Simulation summary

Lu4Hf3O12 [P-1], (2-10) surface by r²SCAN => surface energy σ 1.23 J/m2
orthorhombic Ba1 Ni10 P6 [No. 64] by r²SCAN => volumetric mass density 6.74 g/cm3, energy above the convex hull of competing phases 5 meV per atom, cohesive energy Ec 4.74 eV atom⁻¹, electronic DOS g(EF) 0.51 per eV per atom
monoclinic Ag1 Cd1 Te3 Tl1 [No. 8], temperature: 300 by HSE => highest principal lattice thermal conductivity at 300 K from the Peierls–Boltzmann equation with the HSE06 hybrid functional 2.24 W/m·K, direction-averaged LTC in the isotopically pure limit at 300 K (phonon BTE at the HSE06 level) 2.07 W/m·K, proportion of heat-carrying phonon scattering due to 4-phonon interactions at 300 K (Peierls-Boltzmann equation, HSE06 hybrid functional) 27.0 %, phonon mean free path at which the normalized cumulative κL reaches 0.5 (BTE with HSE06, T = 300 K) 96.6 nm, κph(300 K) along a from HSE06 Boltzmann transport calculations 2.01 W/m·K, lattice thermal conductivity κb at 300 K from HSE06 BTE calculations 2.24 W/m·K
tetragonal Al2 Co1 Mn1 [No. 123] by r²SCAN => compression modulus 118 GPa
RhCuGa2 [Fm-3m] by r²SCAN => width of the hyperbolic energy window 0.00 eV, chroma in the L*a*b* color space 3, CIE 1976 lightness (L*) 69, a* (redness/greenness) -1, b* -3, minimum plasma energy over polarizations 7.63 eV
triclinic Al11 N1 O15 [No. 1] by r²SCAN => r2SCAN-BTE κl ∥ a at 300 K 29.30 W/m·K, phonon thermal conductivity along b at 300 K from r²SCAN Boltzmann transport calculations 29.19 W/m·K, c-axis lattice thermal conductivity at 300 K from the Boltzmann transport equation with r2SCAN 27.02 W/m·K, Λ at κ_cum/κL = 0.5 (r2SCAN phonon BTE, 300 K) 137.6 nm, r2SCAN-BTE orientationally averaged lattice thermal conductivity at 300 K in the isotopically pure limit 28.50 W/m·K, 4-phonon to total scattering rate ratio for heat-carrying modes (phonon BTE, r2SCAN, 300 K) 2.2 %
TiSb2 [I4/mcm], (110) surface by r²SCAN => surface energy σ 0.96 J/m2
cubic Bi2 K1 (331) [No. 227] by r2SCAN+rVV10 => work function φ 3.14 eV
rhombohedral Bi2 Se2 Te1 [No. 160] by HSE06+D3 => calculated bandgap energy 0.51 eV; vs observed: Bi2 Se2 Te1 (alloy, R-3m): band gap = 0.25 eV (ARPES at 10-80 K)
monoclinic Ag2 Hg1 S2 Se2 Si1 [No. 5] by r2SCAN+rVV10 with independent particles and HSE06's gap, where absorption reaches 1 per μm (remark: by direct transitions alone, 0.20 eV above the indirect gap) => photon energy at α = 1 × 10⁴ cm⁻¹ 1.60 eV
monoclinic Br4 Co1 Cu1 [No. 10] by r²SCAN => net spin moment 0.00 μB per atom
rhombohedral ordered ZnTe0.5Se0.5 [No. 160] by r2SCAN+rVV10 => compression modulus 59 GPa
tetragonal Nb1 O4 Rh1 [No. 109] by HSE => calculated smallest valence-to-conduction band separation at the same k-point 2.53 eV, volumetric mass density 6.50 g/cm3, energy above the convex hull of competing phases 10 meV per atom
Y3In2Ga3O12 garnet (100) by r²SCAN (remark: may be polar) => surface energy σ 2.02 J/m2
thortveitite-type Ca2As2O7 [C2/m] by HSE06 with spin-orbit coupling where it matters, at 300 K => hole density-of-states effective mass (HSE06) 5.69 m0
monoclinic sodium iron double tungstate (NaFeW2O8) [No. 13] by Meep, on r2SCAN+U with the gap of HSE06 => ER of the wire-grid polarizer (WGP) at 248 nm 14.6 dB, transmission of the wire grid at 248 nm 61 %
orthorhombic B1 Ba1 S3 [No. 58] by HSE => calculated smallest valence-to-conduction band separation at the same k-point 3.59 eV
hexagonal As1 B1 Ba3 O3 (10-12) [No. 194] by r²SCAN => IP 1.92 eV
trigonal As4 Ba3 Pt2 Zn2 [No. 164] by r2SCAN, with independent particles => optical constant k of the film at 365 nm 1.51, Re(ñ) of the film at 365 nm 2.95
orthorhombic tungsten ditelluride (WTe2) [No. 31] by r²SCAN => square root of the Fermi-surface average of v_F² 2.40 10⁵ m/s, a-axis plasma frequency 1.12 eV, plasma energy along the b direction 0.92 eV, plasma frequency along the c axis 0.63 eV, mean in-plane plasma energy ħω_p from r²SCAN 1.02 eV
CaGa2SnAs4 [I-42m], temperature: 300 by HSE => highest principal lattice thermal conductivity at 300 K from the Peierls–Boltzmann equation with the HSE06 hybrid functional 3.52 W/m·K, direction-averaged LTC in the isotopically pure limit at 300 K (phonon BTE at the HSE06 level) 3.35 W/m·K, proportion of heat-carrying phonon scattering due to 4-phonon interactions at 300 K (Peierls-Boltzmann equation, HSE06 hybrid functional) 10.9 %, phonon mean free path at which the normalized cumulative κL reaches 0.5 (BTE with HSE06, T = 300 K) 15.7 nm, κph(300 K) along a from HSE06 Boltzmann transport calculations 3.52 W/m·K, lattice thermal conductivity κb at 300 K from HSE06 BTE calculations 3.52 W/m·K
Chevrel phase LiMo6Se8 (10-11) by r²SCAN => surface energy σ 0.28 J/m2
Cu2InBS4 [I-4] by Boltzmann equation in r2SCAN => off-diagonal share of the lattice thermal conductivity at 300 K from r2SCAN Boltzmann transport 3.42 %, κL,max/κL,min at 300 K (r2SCAN, BTE) 1.01, minimum principal component of κph(300 K) from the BTE at the r²SCAN level 4.32 W/m·K, mean relative phonon linewidth at 300 K (BTE, r2SCAN) 3.55 %, mean phonon thermal conductivity at 300 K calculated with the r2SCAN functional 4.33 W/m·K
monoclinic cobalt diarsenide (CoAs2) [No. 14] by r²SCAN => electronic dielectric permittivity εel (r2SCAN meta-GGA) 27.39
monoclinic Cu2 Ge1 S3 Te1 Zn1 [No. 8] by Boltzmann equation in r2SCAN => off-diagonal share of the lattice thermal conductivity at 300 K from r2SCAN Boltzmann transport 1.76 %, κL,max/κL,min at 300 K (r2SCAN, BTE) 1.25, κ_lat along the lowest-conductivity axis (T = 300 K, r²SCAN) 5.82 W/m·K, mean relative phonon linewidth at 300 K (BTE, r2SCAN) 2.70 %, average κL at 300 K (BTE, r2SCAN) 6.49 W/m·K
tetragonal Cu1 Ga1 Hg2 S4 [No. 121], temperature: 300 by Boltzmann equation in r2SCAN => mean phonon thermal conductivity at 300 K calculated with the r2SCAN functional 1.1 W/m·K, minimum principal component of κph(300 K) from the BTE at the r²SCAN level 0.73 W/m·K, κL,max/κL,min at 300 K (r2SCAN, BTE) 1.87, mean relative phonon linewidth at 300 K (BTE, r2SCAN) 5.07 %, off-diagonal share of the lattice thermal conductivity at 300 K from r2SCAN Boltzmann transport 12.34 %
orthorhombic Hf2 N4 Th1 [No. 63] by HSE06 with spin-orbit coupling => calculated bandgap energy 0.38 eV
hexagonal Cu1 Ge1 Sr1 [No. 187] by r²SCAN => compression modulus 58 GPa
rhombohedral Ga1 Lu1 O6 Zn3 (11-20) [No. 160] by r²SCAN => surface energy σ 1.19 J/m2
orthorhombic Sn3 Te4 Tl1 [No. 65] by r2SCAN+rVV10 => shear modulus μ 18 GPa, modulus of elasticity 47 GPa
orthorhombic Ca3 Pd2 Zn9 [No. 71] by r²SCAN => r2SCAN resistivity of a square wire of width 8 nm at 300 K, including any spin-orbit correction 28.3 μΩ-cm, Drude relaxation time at 300 K (r2SCAN, with any spin-orbit correction) 9.0 fs, phonon-limited resistivity at 77 K from the Ziman formula (r2SCAN, including any spin-orbit correction) 4.37 μΩ-cm, unscreened free-carrier plasma energy (r2SCAN meta-GGA, any SOC correction included) 4.85 eV, (1/ρ)(dρ/dT) of the phonon-limited resistivity at 300 K in r2SCAN with any SOC correction 0.350 % per K, maximum-to-minimum directional resistivity ratio 1.83
GaAl2N3 [Cm] by HSE => net spin moment 0.00 μB per atom